DFT results

CsNaPH [P3m1], Ge substitutional on P, 16.7% Ge substitution by r2SCAN => calculated largest gap near EF 0.609 eV, calculated E_LUMO − E_HOMO 0.000 eV
Ba2Cu3VS6 [C2/c], Sb substitutional on S (4-fold site), site fraction 1/12 by HSE06 => calculated largest gap near EF 0.874 eV, calculated E_LUMO − E_HOMO 0.000 eV
Sn2OF5 [C2/m] by AM05 => calculated largest gap near EF 2.101 eV, calculated E_LUMO − E_HOMO 2.101 eV
CsNa2H3 [Immm], Li substituting for Na, 1 in 18 by r²SCAN+rVV10 => calculated largest gap near EF 3.377 eV, calculated E_LUMO − E_HOMO 3.377 eV
ScCr2AlS6 [R3], Ga substitutional on Al, site fraction 1/4 by TPSSh => calculated largest gap near EF 1.452 eV, calculated E_LUMO − E_HOMO 1.452 eV, cell spin magnetic moment 24 Bohr magnetons, maximum spin magnetic moment on a single atom 2.999 Bohr magnetons
Hg2Zn4S5Se [P3m1] by HSE06 => calculated largest gap near EF 1.679 eV, calculated E_LUMO − E_HOMO 1.679 eV
In7AlP4As4 [Cmm2] by r2SCAN => calculated largest gap near EF 0.798 eV, calculated E_LUMO − E_HOMO 0.798 eV
Cu2CdSnS4 [Pmn21] by r2SCAN => calculated largest gap near EF 0.607 eV, calculated E_LUMO − E_HOMO 0.328 eV [lab value: Cu2CdSnS4 (I-42m): band gap = 1.38 eV]